Computed values

formula & symmetry & case & functional & result & lab value \\
\hline
RuOCl2 & #71 & at p = 4 GPa & r2SCAN+D3(BJ) & unit-cell parameter a 3.521 Å; b lattice parameter 3.627 Å; cell length c 10.45 Å; density 4.678 g/cm³; average nearest-neighbor distance ⟨dNN⟩ 2.092 Å; minimum first-shell distance around O 1.813 Å & RuOCl2 (Immm): a = 3.52 Å (on the paper's own axes) \\
SnHg2Zn3Te6 & C2 & - & DFT (PBEsol) & unit-cell parameter a 7.223 Å; b lattice parameter 12.48 Å; cell length c 7.211 Å; density 8.043 g/cm³; average nearest-neighbor distance ⟨dNN⟩ 2.856 Å; cell angle beta (conventional cell) 109.7 deg & - \\
Sr2OTe & #129 & at p = 4 GPa & hybrid DFT (HSE06) & unit-cell parameter a 4.681 Å; cell length c 9.261 Å; density 5.219 g/cm³; average nearest-neighbor distance ⟨dNN⟩ 2.607 Å; minimum first-shell distance around Sr 2.325 Å; longest Sr bond length in the first coordination shell 2.468 Å & - \\
Au6Ga intermetallic & #148 & at p = 5 GPa & DFT (r2SCAN) & unit-cell parameter a 11.84 Å; cell length c 2.928 Å; density 17.55 g/cm³; average nearest-neighbor distance ⟨dNN⟩ 2.624 Å; average distance from the Ga site to its 8 nearest neighbors 2.700 Å & - \\
C12H12N2Te2 & P-1 & at 4 GPa & r2SCAN+D3(BJ) & unit-cell parameter a 6.386 Å; b lattice parameter 6.889 Å; cell length c 7.263 Å; density 2.783 g/cm³; average nearest-neighbor distance ⟨dNN⟩ 1.213 Å; minimum first-shell distance around C 1.077 Å & - \\
AgCu3 intermetallic & #12 & - & DFT (r2SCAN) & unit-cell parameter a 8.703 Å; b lattice parameter 2.674 Å; cell length c 4.568 Å; density 9.514 g/cm³; average nearest-neighbor distance ⟨dNN⟩ 2.572 Å; cell angle beta (conventional cell) 101.4 deg & - \\
Ba2GaO3Br & #129 & at p = 6 GPa & hybrid DFT (HSE06) & unit-cell parameter a 3.968 Å; cell length c 15.31 Å; density 6.509 g/cm³; average nearest-neighbor distance ⟨dNN⟩ 2.306 Å; minimum first-shell distance around Ba 2.607 Å; longest Ba bond length in the first coordination shell 2.820 Å & - \\
HfScIr2 intermetallic & #225 & - & DFT (r2SCAN) & unit-cell parameter a 6.489 Å; density 14.78 g/cm³; average nearest-neighbor distance ⟨dNN⟩ 2.810 Å & - \\